DFT results

NbMoB2 in Amm2, No. 38 was studied in r²SCAN, where its magnetization M equals 0.00 Bohr magnetons per atom.
Within r²SCAN, Sr4CuO5 in P21/m is found to have a magnetization M of 0.00 Bohr magnetons per atom.
Within r²SCAN, CaMg4CdP4 in P-3m1, No. 164 is found to have a density of 2.97 g/cm^3, a formation energy with respect to competing phases of 46 meV/atom and an energy of cohesion of 3.19 eV/atom.
TiIrO4 in Pmmm, No. 47 was studied in r²SCAN, where its density equals 7.98 g/cm^3, its formation energy with respect to competing phases equals 39 meV/atom, its energy of cohesion equals 5.96 eV/atom and its density of states at the Fermi level equals 0.17 per eV per atom.
Within r²SCAN, Ba2TaIrSe6 in P-3m1 is found to have a magnetization M of 0.00 Bohr magnetons per atom.
Within r²SCAN, TiRuF6 in R-3, No. 148 is found to have a mean atomic volume of 13.1 Å³/atom.
Eu2TiO5 in P21/m was studied in r²SCAN, where its magnetization M equals 1.50 Bohr magnetons per atom.
Within r²SCAN, LaAu2GaSi in I4mm, No. 107 is found to have a density of 10.36 g/cm^3, a formation energy with respect to competing phases of -21 meV/atom, an energy of cohesion of 4.38 eV/atom and a density of states at the Fermi level of 0.34 per eV per atom.
Within r2SCAN+U, Li2FeTeO6 in P1, No. 1 is found to have a formation energy of -1.61 eV/atom.
Within PBE, Cu3TiSe3I in R3m, No. 160 is found to have a mean atomic volume of 24.6 Å³/atom.
Within r²SCAN, Y2Co2I in P63/mmc, No. 194 is found to have a formation energy of -0.59 eV/atom.
LiCuMgS2 in P-3m1, No. 164 was studied in r2SCANh, where its theoretical min. direct gap equals 2.76 eV, its density equals 3.40 g/cm^3 and its formation energy with respect to competing phases equals 27 meV/atom.
half-Heusler HfPtGe was studied in PBE, where its density equals 12.55 g/cm^3, its formation energy with respect to competing phases equals -176 meV/atom and its energy of cohesion equals 6.18 eV/atom.
Within r²SCAN, Np3Zr2Si4 in P21/c is found to have a formation energy of -0.71 eV/atom.
Within r²SCAN, CaGdAu2 in Fm-3m, No. 225 is found to have a magnetization M of 0.00 Bohr magnetons per atom.
FeO(OH) (iron(III) oxyhydroxide) in P1, No. 1 was studied in r²SCAN, where its max. atomic moment equals 3.85 Bohr magnetons, its spontaneous magnetization equals 0.00 T and its energy by which FM order is favored over the best competing order equals -226 meV per magnetic atom. In the lab, FeO(OH) (Pnma) shows an ordered moment of 3.8 μB (powder, for Fe, quoted from Bocquet and Kennedy). In the lab, FeO(OH) (goethite, Pnma) shows a saturation magnetisation of 0.0025 T (weak moment from uncompensated spins at vacancies).